PBE0@PBE predicts that In3Ga2AlP6 in P3m1 has a calculated minimum vertical band gap of 2.232 eV. HSE06@PBE predicts that a sheet of BiTeI (+0.75% biaxial strain in its plane) has a calculated minimum vertical band gap of 2.363 eV. hybrid DFT (HSE06) predicts that Ge1 Sb1 Sc1 Se4 in Cmme, no. 67 has a calculated minimum vertical band gap of 0.171 eV. HSE06@PBE predicts that tetragonal SrZrO3 has a calculated minimum vertical band gap of 5.555 eV. r²SCAN+D3(BJ) gives matlockite-type BiOCl (uniaxial [110] strain of +4.5%) a calculated minimum vertical band gap of 2.949 eV. In experiments on unstrained BiOCl (P4/nmm), the smallest direct gap is 3.5 eV (298 K, optical absorption). DFT (r2SCAN) gives Br1 Cl2 Cs3 in Immm, no. 71 (uniaxial [100] strain of -1.2%) a calculated minimum vertical band gap of 5.089 eV. DFT (PBE) gives zinc-blende ZnS a calculated minimum vertical band gap of 2.015 eV. In the lab, it shows a band gap of 3.6 eV (β, 0 K). PBE0@PBE predicts that Bi2 Ga1 O6 Tl1 in P-6m2, no. 187 has a calculated minimum vertical band gap of 3.660 eV. hybrid DFT (HSE06) gives h-BN in P6_3/mmc, no. 194 a calculated minimum vertical band gap of 4.860 eV. As measured, BN (hexagonal (layered), P63/mmc) has a smallest direct gap of 6.42 eV (film, 300 K, photocurrent excitation spectroscopy). DFT (PBE) gives Cd1 Te1 in P6_422, no. 181 a calculated minimum vertical band gap of 0.240 eV. In the lab, Cd1 Te1 (sphalerite, F-43m) shows a band gap of 1.5 eV (at Γ). HSE06@PBE predicts that Cd1 S2 Zn1 in Pm, no. 6 (+0.75% (001) biaxial strain) has a calculated minimum vertical band gap of 2.400 eV. GLLB-SC gives InGaAl2P4 in Pm a calculated minimum vertical band gap of 2.539 eV.